## B2SO6 (C2)
r2SCAN+rVV10 results
remark: without LO-TO splitting
ω_max(Γ): 1307 1/cm

## NaSbBr2F4 (P42/m)
DFT (r2SCAN) results
remark: without LO-TO splitting
ω_max(Γ): 598 1/cm

## LuThO3I (P4/nmm)
r2SCAN+rVV10 results
remark: without LO-TO splitting
ω_max(Γ): 593 1/cm

## GaTeF (Pnnm)
r2SCAN+rVV10 results
remark: without LO-TO splitting
ω_max(Γ): 592 1/cm

## Bi2HfWO8 (C2)
DFT (r2SCAN) results
remark: without LO-TO splitting
ω_max(Γ): 975 1/cm

## Li2TiWO6 (R3)
hybrid DFT (HSE06) results
remark: without LO-TO splitting
ω_max(Γ): 868 1/cm

## NaGeP (R3m)
DFT (r2SCAN) results
remark: without LO-TO splitting
ω_max(Γ): 368 1/cm

## LiCaN (P4/nmm)
DFT (r2SCAN) results
remark: without LO-TO splitting
ω_max(Γ): 546 1/cm

## Rb2NaBiF6 (Fm-3m)
hybrid DFT (HSE06) results
remark: without LO-TO splitting
ω_max(Γ): 473 1/cm

## LiAlI4 (I-4)
r2SCAN+rVV10 results
remark: without LO-TO splitting
ω_max(Γ): 337 1/cm

## chalcopyrite lithium indium telluride
r2SCAN+rVV10 results
remark: without LO-TO splitting
ω_max(Γ): 332 1/cm

## rock-salt silver bromide
DFT (r2SCAN) results
remark: without LO-TO splitting
ω_max(Γ): 83 1/cm
experiment: highest zone-centre phonon = 79 cm⁻¹ (290 K, far-infrared reflection)

## Li2Be2O3 (C2/m)
DFT (r2SCAN) results
remark: without LO-TO splitting
ω_max(Γ): 960 1/cm

## ordered Rb0.5Na0.5BeBO3 (P-3m1)
hybrid DFT (HSE06) results
remark: without LO-TO splitting
ω_max(Γ): 1326 1/cm

## Cs3SrCl5 (Cm)
DFT-PBEsol results
remark: without LO-TO splitting
ω_max(Γ): 183 1/cm

## BaSb2Se2S2 (P-1)
DFT (r2SCAN) results
remark: without LO-TO splitting
ω_max(Γ): 384 1/cm

## ordered Rb0.5Li0.5Cl (Cmcm)
DFT (r2SCAN) results
remark: without LO-TO splitting
ω_max(Γ): 381 1/cm

## TlPd2Se3 (R-3m)
r2SCAN+rVV10 results
remark: without LO-TO splitting
ω_max(Γ): 241 1/cm

## CdIn2SiP4 (I-42m)
DFT (r2SCAN) results
remark: without LO-TO splitting
ω_max(Γ): 455 1/cm

## ThAg2As2 (P-3m1)
hybrid DFT (HSE06) results
remark: without LO-TO splitting
ω_max(Γ): 182 1/cm

## PtSnS (Pca21)
DFT (r2SCAN) results
remark: without LO-TO splitting
ω_max(Γ): 330 1/cm

## Li3TiSbO6 (C2)
DFT (r2SCAN) results
remark: without LO-TO splitting
ω_max(Γ): 664 1/cm

## alpha-germanium monosulfide
DFT (r2SCAN) results
remark: without LO-TO splitting
ω_max(Γ): 343 1/cm

## lithium tetrafluoroborate (Cc)
r2SCAN+rVV10 results
remark: without LO-TO splitting
ω_max(Γ): 1148 1/cm